Simulation summary

crystal & space group & functional & mean atomic volume [Å³/atom] & measured \\
\hline
hexagonal YAlO3 & - & r2SCAN meta-GGA & 11.8 & volume = 12.34 Å³/atom (diffraction) \\
cubic perovskite KMgF3 & - & PBE+D3 & 13.0 & volume = 12.67 Å³/atom (diffraction) \\
Ba2TiGe2O8 & Cmm2 & r²SCAN+D4 & 15.7 & volume = 15.61 Å³/atom (diffraction) \\
Cd1 Cs1 Te3 Tm1 & Cmcm, #63 & HSEsol & 36.1 & volume = 36.54 Å³/atom (293 K, diffraction) \\